Within PBE, perovskite Ti<sub>3</sub>AlC (-2.25% biaxial strain in the (001) plane, other dimensions held) is found to have an electronic density of states near the Fermi level (within about 0.2 eV) of 0.582 states/eV per atom. the Ti-Mo compound TiMo (space group No. 11) was studied in r²SCAN, where its electronic density of states near the Fermi level (within about 0.2 eV) equals 1.056 states/eV per atom, its avg. Fermi velocity v<sub>F</sub> equals 3.456 10⁵ m/s, its direction-averaged ω<sub>p</sub> equals 5.127 eV and its (ρλ)_avg over directions equals 8.068 10⁻¹⁶ Ω m². Within PBE, bcc Ta (at 4 GPa) is found to have an electronic density of states near the Fermi level (within about 0.2 eV) of 1.325 states/eV per atom and an avg. Fermi velocity v<sub>F</sub> of 5.991 10⁵ m/s. Ta3NbC4 (space group P4/mmm) was studied in revPBE, where its electronic density of states near the Fermi level (within about 0.2 eV) equals 0.308 states/eV per atom. Within PBEsol, Nb2TiC3 (space group P-3m1) is found to have an electronic density of states near the Fermi level (within about 0.2 eV) of 0.326 states/eV per atom, an arithmetic mean of the Voigt and Reuss shear moduli of 213.6 GPa, a Hill-averaged Young's modulus of 518.4 GPa, a C11 of 582.1 GPa, a C12 of 148.2 GPa and a C13 of 178.4 GPa. When ScB2 (P6/mmm) is measured, the Young's modulus is 480 GPa (experiment quoted from Levchenko et al.). AlB2-type ScB<sub>2</sub> was studied in PBEsol, where its electronic density of states near the Fermi level (within about 0.2 eV) equals 0.307 states/eV per atom, its avg. Fermi velocity v<sub>F</sub> equals 6.080 10⁵ m/s, its arithmetic mean of the Voigt and Reuss shear moduli equals 202.4 GPa, its Hill-averaged Young's modulus equals 454.3 GPa, its C11 equals 512.4 GPa and its C12 equals 50.41 GPa. TiNbAl2 (space group I-4m2) was studied in PBEsol, where its electronic density of states near the Fermi level (within about 0.2 eV) equals 0.677 states/eV per atom, its avg. Fermi velocity v<sub>F</sub> equals 3.279 10⁵ m/s, its arithmetic mean of the Voigt and Reuss shear moduli equals 68.04 GPa, its Hill-averaged Young's modulus equals 174.9 GPa, its C11 equals 193.1 GPa and its C12 equals 149.7 GPa. the Lu-Ag compound LuAg (space group No. 221) was studied in r²SCAN, where its electronic density of states near the Fermi level (within about 0.2 eV) equals 0.542 states/eV per atom, its avg. Fermi velocity v<sub>F</sub> equals 6.537 10⁵ m/s, its arithmetic mean of the Voigt and Reuss shear moduli equals 36.23 GPa, its Hill-averaged Young's modulus equals 94.68 GPa, its C11 equals 119.0 GPa and its C12 equals 62.80 GPa. Within r²SCAN, the Ag-Al compound AgAl<sub>5</sub> (space group No. 10) is found to have an electronic density of states near the Fermi level (within about 0.2 eV) of 0.363 states/eV per atom, a direction-averaged ω<sub>p</sub> of 8.967 eV and a (ρλ)_avg over directions of 7.728 10⁻¹⁶ Ω m². rock-salt ScSe was studied in RPBE, where its electronic density of states near the Fermi level (within about 0.2 eV) equals 0.674 states/eV per atom, its avg. Fermi velocity v<sub>F</sub> equals 6.025 10⁵ m/s, its direction-averaged ω<sub>p</sub> equals 5.684 eV and its (ρλ)_avg over directions equals 9.766 10⁻¹⁶ Ω m². Within PBE, the Ir-Cu-Al compound Ir<sub>2</sub>CuAl (space group No. 156) is found to have an electronic density of states near the Fermi level (within about 0.2 eV) of 0.874 states/eV per atom and an avg. Fermi velocity v<sub>F</sub> of 2.689 10⁵ m/s. Within PBEsol, Cu3Sb (space group Fm-3m) is found to have an electronic density of states near the Fermi level (within about 0.2 eV) of 0.329 states/eV per atom and an avg. Fermi velocity v<sub>F</sub> of 6.467 10⁵ m/s. CaPt5 (space group P6/mmm) was studied in PBEsol, where its electronic density of states near the Fermi level (within about 0.2 eV) equals 0.573 states/eV per atom, its direction-averaged ω<sub>p</sub> equals 5.031 eV, its ab-plane unscreened plasma frequency equals 4.655 eV, its ħω_p,c equals 5.710 eV, its (ρλ)_avg over directions equals 11.78 10⁻¹⁶ Ω m² and its ρ<sub>0λ</sub> within the basal plane equals 14.44 10⁻¹⁶ Ω m². Within r²SCAN+rVV10, YAg (space group Pm-3m) (on the lattice of YIn) is found to have an electronic density of states near the Fermi level (within about 0.2 eV) of 0.648 states/eV per atom and an avg. Fermi velocity v<sub>F</sub> of 5.675 10⁵ m/s. Within LDA, Al (space group Fm-3m) (at 6 GPa) is found to have an electronic density of states near the Fermi level (within about 0.2 eV) of 0.376 states/eV per atom and an avg. Fermi velocity v<sub>F</sub> of 14.79 10⁵ m/s. calcium palladium phosphide (CaPd<sub>2</sub>P<sub>2</sub>) (space group No. 139) was studied in r²SCAN, where its electronic density of states near the Fermi level (within about 0.2 eV) equals 0.350 states/eV per atom, its direction-averaged ω<sub>p</sub> equals 5.090 eV, its ab-plane unscreened plasma frequency equals 4.449 eV, its ħω_p,c equals 6.176 eV, its (ρλ)_avg over directions equals 13.28 10⁻¹⁶ Ω m² and its ρ<sub>0λ</sub> within the basal plane equals 16.45 10⁻¹⁶ Ω m². Na (space group Im-3m) (at 4 GPa) was studied in revTPSS, where its electronic density of states near the Fermi level (within about 0.2 eV) equals 0.394 states/eV per atom and its avg. Fermi velocity v<sub>F</sub> equals 11.28 10⁵ m/s. Within PBEsol, the Pt-Ga compound PtGa (space group No. 198) is found to have an electronic density of states near the Fermi level (within about 0.2 eV) of 0.207 states/eV per atom, an arithmetic mean of the Voigt and Reuss shear moduli of 61.12 GPa, a Hill-averaged Young's modulus of 166.1 GPa, a C11 of 277.5 GPa, a C12 of 154.8 GPa and a C44 of 60.96 GPa. Within PBEsol, rock-salt ScN (space group No. 225) is found to have an electronic density of states near the Fermi level (within about 0.2 eV) of 0.031 states/eV per atom, an arithmetic mean of the Voigt and Reuss shear moduli of 166.4 GPa, a Hill-averaged Young's modulus of 396.4 GPa, a C11 of 429.4 GPa, a C12 of 106.4 GPa and a C44 of 169.7 GPa. Within optB88-vdW, B2 MgAu is found to have an electronic density of states near the Fermi level (within about 0.2 eV) of 0.286 states/eV per atom, an avg. Fermi velocity v<sub>F</sub> of 13.44 10⁵ m/s, an arithmetic mean of the Voigt and Reuss shear moduli of 31.02 GPa, a Hill-averaged Young's modulus of 83.07 GPa, a C11 of 107.5 GPa and a C12 of 75.33 GPa. Within LDA, gamma TiAl (+2% uniaxial strain along [110], other dimensions held) is found to have an electronic density of states near the Fermi level (within about 0.2 eV) of 0.900 states/eV per atom, an avg. Fermi velocity v<sub>F</sub> of 3.736 10⁵ m/s, a direction-averaged ω<sub>p</sub> of 4.923 eV, a (ρλ)_avg over directions of 8.588 10⁻¹⁶ Ω m², an E(ε) − E(0) of 3.617 meV/atom and a uniaxial stress (tension positive) of 3.636 GPa. Ta2RuCu (space group I4/mmm) was studied in revPBE, where its electronic density of states near the Fermi level (within about 0.2 eV) equals 0.711 states/eV per atom and its avg. Fermi velocity v<sub>F</sub> equals 4.722 10⁵ m/s. In experiments on ZrN (Fm-3m), the plasma energy is 8.07 eV (at room temperature, by spectroscopic ellipsometry, on an epitaxial film). Within LDA, cubic ZrN (at 8 GPa) is found to have an electronic density of states near the Fermi level (within about 0.2 eV) of 0.316 states/eV per atom, an avg. Fermi velocity v<sub>F</sub> of 10.62 10⁵ m/s, a direction-averaged ω<sub>p</sub> of 9.104 eV and a (ρλ)_avg over directions of 6.458 10⁻¹⁶ Ω m². L12 HfAl<sub>3</sub> was studied in r²SCAN, where its electronic density of states near the Fermi level (within about 0.2 eV) equals 0.405 states/eV per atom and its avg. Fermi velocity v<sub>F</sub> equals 8.499 10⁵ m/s.